According to HSE06, TiTe3Se in Ama2 has an average volume per atom of 27.7 Å³ per atom.
At the r²SCAN+SOC level, SnGe<sub>5</sub> in P2<sub>1</sub>/m, no. 11 ((001) in-plane biaxial strain of +1.5%) shows a calculated E<sub>gap</sub> of 0.00 eV.
According to vdW-DF3-opt1, CdIn<sub>4</sub>P<sub>4</sub>S in R3m, no. 160 ((0001) biaxial strain, ε<sub>∥</sub> = +2%, ε<sub>⊥</sub> = 0) has a calculated E<sub>gap</sub> of 0.19 eV.
According to PBEsol, Cr<sub>5</sub>Co<sub>3</sub> in Cmmm, no. 65 has a density of states within about 0.2 eV of the Fermi energy of 1.044 states/eV per atom, a spin polarization near the Fermi level of 28.10 %, a polycrystalline shear modulus in the Voigt-Reuss-Hill approximation of 115.5 GPa, an aggregate Young's modulus Y (VRH) of 302.4 GPa, a maximum local spin moment of 0.671 μB and an isotropic Poisson ratio (VRH) of 0.309.
According to r2SCAN, Na2SnTe3 in Cmc21 has a formation energy from the elements of -0.66 eV atom⁻¹.
At the DD-r²SCANH level, MgMoO<sub>4</sub> in I4<sub>1</sub>/a, no. 88 shows a calculated min. direct gap of 4.558 eV. Measurements on MgMoO4 (C2/m) find an optical gap of 4.97 eV (the energy at which the edge's Urbach tails converge, from 100 to 500 K, by optical absorption, on a single crystal).
According to r²SCAN+rVV10, GeSi<sub>9</sub>C<sub>2</sub> in P3m1, no. 156 has a formation energy from the elements of 0.58 eV atom⁻¹.
According to HSE06, Mg<sub>4</sub>ZnSeTe<sub>4</sub> in Cm, no. 8 (remark: doubtful) has a hole eff. mass (directional harmonic avg.) of 0.437 m_0.